VCo2Ni in R-3m
functional: DFT-r2SCAN
remark: doubtful
total magnetic moment per atom: 0.3 μ_B/atom

B20 manganese monosilicide
functional: DFT-r2SCAN
total magnetic moment per atom: 1.0 μ_B/atom
measured: saturation moment per atom 0.2 μB (cubic B20, single crystal, SQUID magnetometry)

Co<sub>5</sub>Ge<sub>2</sub>Si<sub>3</sub> in C2/m
functional: DFT-PBEsol
total magnetic moment per atom: 0.2 μ_B/atom

Ru<sub>3</sub>Ga(0001) in P6<sub>3</sub>/mmc, slab thickness = 8.7 Å
functional: DFT (LDA)
total magnetic moment per atom: 0.0 μ_B/atom

NiFe, (101) film, about 10 Å thick ({111} on the underlying cubic axes), with Al for the outermost Fe
functional: DFT-r2SCAN
total magnetic moment per atom: 1.1 μ_B/atom

CoFe in C2/m, (100) surface, 4.2 Å film
functional: DFT-PBE
total magnetic moment per atom: 2.3 μ_B/atom

HfMo<sub>2</sub>TiO<sub>8</sub> in P2/m
functional: SCAN
total magnetic moment per atom: 0.3 μ_B/atom

Fe<sub>3</sub>NiB<sub>2</sub> in Fmm2
functional: DFT (LDA)
total magnetic moment per atom: 0.9 μ_B/atom

HfVTe<sub>4</sub> in P2/m, 2D sheet, layer count 2
functional: DFT (LDA)
total magnetic moment per atom: 0.2 μ_B/atom

cerium tritelluride (CeTe<sub>3</sub>) in Cmcm, 2D sheet, layer count 2
functional: PBE+D3(BJ)
total magnetic moment per atom: 0.2 μ_B/atom

bcc iron
functional: DFT-PBEsol
total magnetic moment per atom: 2.1 μ_B/atom
measured: saturation moment per atom 2.2 μB (bulk)

Sn2FeTaO6 in Fm-3m
functional: DFT-r2SCAN
remark: not the ground state
total magnetic moment per atom: 0.5 μ_B/atom

vanadium dioxide (VO<sub>2</sub>), slab cut parallel to the (100) plane, roughly 9 angstroms thick
functional: DFT (LDA)
total magnetic moment per atom: 0.3 μ_B/atom

Fe<sub>3</sub>Co<sub>2</sub>Ni(110) in P4/mmm, slab thickness = 6.0 Å
functional: DFT-PBEsol
total magnetic moment per atom: 2.1 μ_B/atom

Co2Al in P-3m1
functional: DFT-r2SCAN
total magnetic moment per atom: 0.9 μ_B/atom

cobalt (Co), slab cut parallel to the (10-10) plane, thickness ~11 Å, Rh replacing the outermost Co atoms
functional: DFT-PBE
total magnetic moment per atom: 1.5 μ_B/atom

VSe, (11-20) film, about 7 Å thick, with P for the outermost Se
functional: DFT-PBEsol
total magnetic moment per atom: 0.8 μ_B/atom

CuCrBr<sub>4</sub> in P2/m, 2D sheet, 1L
functional: rVV10
total magnetic moment per atom: 0.5 μ_B/atom

MnCoPb in P6<sub>3</sub>/mmc
functional: DFT-PBE
total magnetic moment per atom: 1.5 μ_B/atom

full-Heusler Co<sub>2</sub>CrSi(110), slab thickness = 8.0 Å
functional: DFT-PBE
total magnetic moment per atom: 0.6 μ_B/atom

γ-nickel(110), slab thickness = 11.0 Å
functional: DFT (LDA)
total magnetic moment per atom: 0.6 μ_B/atom

PtAl, slab cut parallel to the (110) plane, thickness ~13 Å, Mn replacing the outermost Al atoms
functional: PBE+rVV10L
total magnetic moment per atom: 0.7 μ_B/atom

tapiolite iron(II) tantalate(100), slab thickness = 9.6 Å
functional: DFT-HSE06
total magnetic moment per atom: 0.4 μ_B/atom

MnNiTe<sub>2</sub>(11-20) in R-3m, slab thickness = 7.6 Å
functional: AM05
remark: doubtful
total magnetic moment per atom: 0.9 μ_B/atom